{"compound": "ZrRuFeSn", "space_group": "F-43m, cubic", "method": "SevenNet-0 (machine-learned potential)", "longitudinal acoustic velocity (polycrystalline average) [km s⁻¹]": 4.339, "isotropic aggregate VS [km s⁻¹]": 1.323, "elastic Debye temperature θD [K]": 177.0}
{"compound": "KNbN2", "space_group": "Fd-3m, cubic", "method": "PET-MAD-S 1.6+D3(BJ) (machine-learned potential)", "longitudinal acoustic velocity (polycrystalline average) [km s⁻¹]": 6.547, "isotropic aggregate VS [km s⁻¹]": 2.911, "elastic Debye temperature θD [K]": 351.8}
{"compound": "CoCuAs", "space_group": "F-43m, cubic", "method": "PET-OMat-S (machine-learned potential)", "longitudinal acoustic velocity (polycrystalline average) [km s⁻¹]": 4.527, "isotropic aggregate VS [km s⁻¹]": 1.974, "elastic Debye temperature θD [K]": 274.4}
{"compound": "Ni2Pt", "space_group": "P-3m1, trigonal", "method": "GGA-PBEsol", "longitudinal acoustic velocity (polycrystalline average) [km s⁻¹]": 5.216, "isotropic aggregate VS [km s⁻¹]": 2.746, "elastic Debye temperature θD [K]": 396.2}
{"compound": "Lu5TiZn6", "space_group": "Immm, orthorhombic", "system": "in the Y5TiZn6 lattice", "method": "r²SCAN", "longitudinal acoustic velocity (polycrystalline average) [km s⁻¹]": 3.518, "isotropic aggregate VS [km s⁻¹]": 2.077, "elastic Debye temperature θD [K]": 247.7}
{"compound": "zinc-blende MnN", "space_group": "F-43m", "method": "SevenNet-0 (machine-learned potential)", "longitudinal acoustic velocity (polycrystalline average) [km s⁻¹]": 5.693, "isotropic aggregate VS [km s⁻¹]": 1.534, "elastic Debye temperature θD [K]": 243.3}
{"compound": "silver antimony telluride", "space_group": "R-3m, rhombohedral", "method": "GGA-PBEsol", "longitudinal acoustic velocity (polycrystalline average) [km s⁻¹]": 3.463, "isotropic aggregate VS [km s⁻¹]": 1.679, "elastic Debye temperature θD [K]": 187.4, "experiment": "AgSbTe2 (alloy, Fm-3m): longitudinal speed of sound 2.758 km/s (97% dense, ultrasonic pulse-echo), transverse speed of sound 1.629 km/s (97% dense, ultrasonic pulse-echo)"}
{"compound": "TaGe2", "space_group": "I4/mmm", "method": "r²SCAN", "longitudinal acoustic velocity (polycrystalline average) [km s⁻¹]": 5.495, "isotropic aggregate VS [km s⁻¹]": 3.444, "elastic Debye temperature θD [K]": 447.4}
{"compound": "Ca3GeO5", "space_group": "P-43m, cubic", "method": "MACE-MPA-0 (machine-learned potential)", "longitudinal acoustic velocity (polycrystalline average) [km s⁻¹]": 6.120, "isotropic aggregate VS [km s⁻¹]": 2.625, "elastic Debye temperature θD [K]": 359.5}
{"compound": "palladium monotelluride", "space_group": "F-43m, cubic", "method": "GGA-PBEsol", "longitudinal acoustic velocity (polycrystalline average) [km s⁻¹]": 3.353, "isotropic aggregate VS [km s⁻¹]": 0.470, "elastic Debye temperature θD [K]": 53.86, "experiment": "PdTe (NiAs-type hexagonal, P63/mmc): Debye temperature 213 K (single crystal, calorimetric, low-temperature specific heat)"}
{"compound": "B1 sodium hydride", "method": "PET-OMat-S (machine-learned potential)", "longitudinal acoustic velocity (polycrystalline average) [km s⁻¹]": 5.961, "isotropic aggregate VS [km s⁻¹]": 3.521, "elastic Debye temperature θD [K]": 480.8}
{"compound": "CaYSe2", "space_group": "P4/mmm, tetragonal", "method": "r²SCAN", "longitudinal acoustic velocity (polycrystalline average) [km s⁻¹]": 5.108, "isotropic aggregate VS [km s⁻¹]": 2.990, "elastic Debye temperature θD [K]": 339.0}